PtSe2Br2, free-standing 2D crystal / GW (G0W0 from r2SCAN) / calculated widest gap near the Fermi level 1.907 eV / calculated gap between filled and empty levels 1.907 eV
Sn3Pb3Se2Te4 in Cm, monoclinic / hybrid DFT (HSE06) / calculated widest gap near the Fermi level 0.566 eV / calculated gap between filled and empty levels 0.566 eV
KAuTe in P63/mmc / PBEsol0 / calculated widest gap near the Fermi level 0.722 eV / calculated gap between filled and empty levels 0.722 eV
Rb2N3I in P4/mbm, tetragonal, substitutional As on the N site (AsN) (5-fold site), 1 out of 12 / WC / calculated widest gap near the Fermi level 2.623 eV / calculated gap between filled and empty levels 2.623 eV
alpha-PbO2-type GeO2 / hybrid DFT (HSE06) / calculated widest gap near the Fermi level 4.024 eV / calculated gap between filled and empty levels 4.024 eV [measured: GeO2 (rutile, P42/mnm): band gap = 4.68 eV]
orthorhombic KCNS, neutral S monovacancy (VS), 32-site supercell / HSE06@PBE / calculated widest gap near the Fermi level 5.311 eV / calculated gap between filled and empty levels 5.311 eV
ordered In0.8Al0.2N in Cm, monoclinic / hybrid DFT (HSE06) / calculated widest gap near the Fermi level 1.113 eV / calculated gap between filled and empty levels 1.113 eV
BiBO3 in P21/c, monoclinic, substitutional Se on the O site (SeO) (site 1 of 3), 1 out of 24 / HSE12s / calculated widest gap near the Fermi level 4.281 eV / calculated gap between filled and empty levels 4.281 eV
ilmenite-type NbLiO3, substitutional Zn on the Nb site (ZnNb), 25% Zn doping / hybrid DFT (HSE06) (remark: doubtful) / calculated widest gap near the Fermi level 1.874 eV [measured: undoped NbLiO3 (R3c): optical gap = 3.8 eV (single crystal, onset of fundamental absorption, approximate)]
CsH4MnO2F4 in C2/c, monoclinic / LDA+U (remark: doubtful) / calculated widest gap near the Fermi level 2.028 eV
ZnCd3Se3Te in R3m, rhombohedral, substitutional As on the Te site (AsTe), 1 out of 4 / hybrid DFT (HSE06) / calculated widest gap near the Fermi level 1.357 eV / calculated gap between filled and empty levels 0.000 eV
TlPS3 in Immm, orthorhombic / DFT-PBEsol / calculated widest gap near the Fermi level 1.489 eV / calculated gap between filled and empty levels 1.489 eV
Pb7Se5Te2 in C2/m, Ga substituting for Pb (site 1 of 4), 1 in 21 / DFT (r2SCAN) (remark: doubtful: this method may have relaxed the cell to another structure than the given one) / calculated widest gap near the Fermi level 0.427 eV
ordered InP0.5As0.5 in Cm, monoclinic / hybrid DFT (HSE06) / calculated widest gap near the Fermi level 0.837 eV / calculated gap between filled and empty levels 0.837 eV
AlIn3Sc4N8 in Pm, monoclinic, neutral N interstitial (N_i), 32-site supercell / DFT-PBEsol / calculated widest gap near the Fermi level 0.266 eV / calculated gap between filled and empty levels 0.000 eV
AlGa3In2As6 in P-4m2, tetragonal, substitutional Cd on the Ga site (CdGa) (site 2 of 2), 1 out of 6 / DFT (r2SCAN) / calculated widest gap near the Fermi level 0.538 eV / calculated gap between filled and empty levels 0.000 eV
Zn3Be2S3Se2 in R3m, rhombohedral, neutral Zn monovacancy (VZn) (next to 3 S and 1 Se), 70-site supercell / hybrid DFT (HSE06) / calculated widest gap near the Fermi level 3.018 eV / largest spin moment on one atom 0.204 μB
ordered Ge0.625Si0.375 in Amm2, orthorhombic / DD-PBE0 / calculated widest gap near the Fermi level 0.553 eV / calculated gap between filled and empty levels 0.553 eV
Tl2TeCl2Br4 in C2/m / r2SCAN0 / calculated widest gap near the Fermi level 3.630 eV / calculated gap between filled and empty levels 3.630 eV
CaAl4O7 in C2/c / r2SCAN+SOC / calculated widest gap near the Fermi level 4.775 eV / calculated gap between filled and empty levels 4.775 eV
Ba8AgAs5 in I-4, neutral Ag-on-As antisite (site 2 of 2), 28-atom cell / DFT (r2SCAN) / calculated widest gap near the Fermi level 0.668 eV / calculated gap between filled and empty levels 0.125 eV
Zn2SnGeO6 in R3 / DFT (r2SCAN) / calculated widest gap near the Fermi level 2.131 eV / calculated gap between filled and empty levels 2.131 eV
CsAgBr2Cl in I4/mmm, Se substituting for Cl, 1 in 6 / WC (remark: doubtful: the moment doesn't fit the electron count, so bands are partly filled on this k-mesh) / calculated widest gap near the Fermi level 1.651 eV / calculated gap between filled and empty levels 0.000 eV
Zn4Cd4S3Se5 in P3m1, trigonal, substitutional Te on the Se site (TeSe) (site 2 of 5), 1 out of 15 / DFT (LDA) / calculated widest gap near the Fermi level 0.308 eV / calculated gap between filled and empty levels 0.308 eV
SrNiTeO6 in P312, neutral Ar interstitial, 27-atom cell / DFT (r2SCAN) / calculated widest gap near the Fermi level 1.159 eV / calculated gap between filled and empty levels 1.159 eV
Ga2Te5 in I4/m / HISS / calculated widest gap near the Fermi level 1.876 eV / calculated gap between filled and empty levels 1.876 eV [measured: Ga2Te5 (I4/m): smallest direct gap = 1.36 eV (film, optical absorption corrected for scattering)]
Ru2NaKO6 in C2/c, monoclinic, substitutional Li on the Na site (LiNa), 25% Li doping / hybrid DFT (HSE06) (remark: not the ground state) / calculated widest gap near the Fermi level 2.301 eV / calculated gap between filled and empty levels 2.301 eV / net spin moment of the cell 8 μB / largest spin moment on one atom 0.486 μB
pyrite-type MgO2, substitutional B on the O site (BO), 6.25% B doping / DFT (r2SCAN) / calculated widest gap near the Fermi level 2.465 eV / calculated gap between filled and empty levels 0.000 eV [measured: MgO2 (Pa-3): optical gap = 4.41 eV (nanostructure, UV-Vis absorption)]
Pt3Zr2S5Se5 in P3m1, trigonal, substitutional I on the Se site (ISe) (site 5 of 5), 1 out of 15 / HSE06+D3(BJ) / calculated widest gap near the Fermi level 0.657 eV / calculated gap between filled and empty levels 0.000 eV
AgPd2S3 in P-3m1, trigonal, neutral S monovacancy (VS), 36-site supercell / hybrid DFT (HSE06) / calculated widest gap near the Fermi level 0.685 eV / calculated gap between filled and empty levels 0.685 eV
SnSi6C7 in R3, rhombohedral, neutral C interstitial (C_i), 28-site supercell / DFT (r2SCAN) / calculated widest gap near the Fermi level 1.028 eV / calculated gap between filled and empty levels 0.319 eV
CsC2N5 in C2/c, monoclinic, substitutional Ge on the C site (GeC) (3-fold site), 12.5% Ge doping / ωB97X / calculated widest gap near the Fermi level 8.078 eV / calculated gap between filled and empty levels 8.078 eV